Calculated properties

| Crystal | Symmetry | System | Method | Remark | Result | experiment |
|---|---|---|---|---|---|---|
| GaIn3SbAs3 | R3m | - | r2SCAN+D3(BJ)-ATM | - | volume per atom 28 A^3/atom | - |
| orthorhombic CuTe | - | biaxially strained by +4.5% in the (001) plane | optB88-vdW | - | calculated band gap Eg 0.0 eV | - |
| ZnCdSe2 | R3m | - | DFT-PBEsol | - | volume per atom 25 A^3/atom | - |
| Ag3SbO4 | R3c | - | MACE-MPA-0 (machine-learned potential) | doubtful | formation energy -0.7 eV atom⁻¹ | - |
| HgCd3Se4 | I-42m | - | PET-OMAD-S (machine-learned potential) | - | minimum optical phonon frequency ω_min at the Γ point (imaginary modes negative) 32.27 cm^-1 | - |
| AlScPAs | P3m1 | - | MACE-MPA-0 (machine-learned potential) | - | bulk modulus 66 GPa | - |
| SnHfS4 | P-3m1 | under biaxial strain of +1.5% in the (0001) plane, other dimensions fixed | PET-OMAD-S+D3(BJ) (machine-learned potential) | - | strain-induced change in total energy 4.870 meV per atom; mean in-plane stress σ∥ (positive = tensile) 2.453 GPa | - |
| ScInO2 | R-3m | - | DFT-PBEsol | - | volume per atom 15 A^3/atom | - |
| ZnAs2 | Pna21 | - | DFT-r2SCAN | - | formation energy -0.2 eV atom⁻¹ | ZnAs2 (P21/c): formation enthalpy = -73.61 kJ/mol (emf of a molten-salt cell) |
| TlRbS | R3m | - | DFT (LDA) | - | volume per atom 31 A^3/atom | - |
| Nb2InK3O8 | P-3m1 | - | DFT-PBEsol | without LO-TO splitting | highest Γ-point phonon frequency 888 cm^-1 | - |
| CdCN2 | R-3m | biaxially strained by +3% in the (11-20) plane | DFT-r2SCAN | - | calculated band gap Eg 2.5 eV | - |